Simulation summary

According to PBE, Mn2CsP2 (No. 139) has a density of states within about 0.2 eV of the Fermi level of 0.658 states/eV per atom, a spin polarisation near the Fermi level of -68.15 % and a largest spin moment on one atom of 1.876 μB. Experimentally, it has an ordered moment of 2.94 μB (for Mn, 3.5 K, neutron powder diffraction).